DFT results

When the (11-20) Hf4BiAsP2 surface in P-6m2 (7.5 Å slab) is calculated with r2SCAN, the mean nearest-neighbor separation is 2.570 Å, the z_max − z_min of the slab's atomic positions is 6.569 Å and the smallest interatomic separation is 2.472 Å.

We ran LDA on a (101)-oriented surface of ZrCd intermetallic in P4/nmm (8.7 Å slab) and found that its vacuum work function is 3.94 eV.

When YZnRhGe2 (yttrium zinc rhodium germanide) in I-4m2 is calculated with LDA, the theoretical band gap Eg is 0.00 eV.

When a (11-20)-oriented surface of ZrCuSn intermetallic in P63mc (6.6 Å slab) is calculated with HISS, the vacuum work function is 4.21 eV.

In experiments on Zr3Ir (I-42m), the volume is 20.59 Å³/atom (diffraction). We ran r2SCAN on Zr3Ir in Pm-3n and found that its volume per atom is 19.7 A^3/atom.

We ran HSE06 on a (001)-oriented surface of LiTlHgTe2 (lithium thallium mercury telluride) in C2/m (9.1 Å slab) and found that its E_vac − E_CBM is 3.19 eV.

When Y2HfP3 (yttrium hafnium phosphide) in C2/m is calculated with r2SCAN, the cell parameter a is 6.725 Å, the length of lattice vector b is 3.883 Å, the cell parameter along the c axis is 9.593 Å, the density ρ is 5.955 g/cm³, the mean nearest-neighbor separation is 2.726 Å and the mean interatomic distance between phosphorus and its 6 nearest neighbouring atoms is 2.755 Å.

When ZrTi2Si2 (zirconium titanium silicide) in P4/mbm is calculated with PBEsol, the heat of formation is -0.82 eV atom⁻¹.

We ran r2SCAN on the (010) Sc3AsTe2 surface in C2/c (12.0 Å slab) and found that its surface energy is 1.17 J/m2.

When a neutral native P interstitial (P_i) in NaInP (sodium indium phosphide) in C2/m (calculated in a cell of 36 atoms) is calculated with r2SCAN+rVV10, the theoretical width of the largest electronic gap close to EF is 0.583 eV and the theoretical highest occupied to lowest unoccupied eigenvalue gap is 0.000 eV.

When a (100)-oriented surface of CoNiInSb (cobalt nickel indium antimonide) in P21 (19.4 Å slab) is calculated with PBEsol, the electronic density of states near the Fermi level (within about 0.2 eV) is 0.664 states/eV per atom.

When CdBiO3 (cadmium bismuth oxide) in R3 is calculated with evGW0@PBEsol, the theoretical band gap Eg is 1.77 eV.